compound & space group & system & method & least direct gap by G0W0 from r2SCAN [eV] & excess of the least direct gap over the band gap by G0W0 from r2SCAN [eV] & experiment \\
\hline
KInSe$_{2}$ & I4/mcm, no. 140 & start: r²SCAN & G0W0@r²SCAN & 3.24 & 0.05 & KInSe2 (C2/c): optical gap 2.71 eV (at an unstated temperature, from a Tauc plot of absorption, on a film) \\
Li2GeSe2S & Cmc21 & start: r²SCAN & G0W0@r²SCAN & 3.67 & 0.20 & - \\
NaBiTeS & F$\bar{4}$3m, no. 216 & start: r²SCAN & G0W0@r²SCAN & 2.29 & 0.17 & - \\
YRhO3 & Pnma & start: r²SCAN & G0W0@r²SCAN & 2.12 & 0.00 & - \\
BaIn$_{2}$Te$_{4}$ & Cccm, no. 66 & start: r²SCAN & G0W0@r²SCAN & 2.50 & 0.29 & - \\
ordered Sn$_{0.1}$Si$_{0.9}$ & I$\bar{4}$, no. 82 & start: r²SCAN & G0W0@r²SCAN & 1.86 & 0.62 & - \\